* Tc4Pt2H (Cm, monoclinic): time-dependent r2SCAN main EELS peak energy (TDDFT) 29.6 eV
* CdIBr (P6_3mc, hexagonal): r2SCAN+rVV10 ρ 5.46 g/cm^3, energy relative to competing phases 16 meV per atom, cohesive energy of the solid 2.28 eV per atom
* Mg3NF3 (Pm-3m, cubic): HSE06 calculated minimum direct band gap 5.36 eV
* indium(II) telluride (R3m, rhombohedral): r2SCAN+rVV10 calculated VBM–CBM gap 0.72 eV [experiment: InTe (I4/mcm): band gap 0.22 eV (polycrystal, optical absorption)]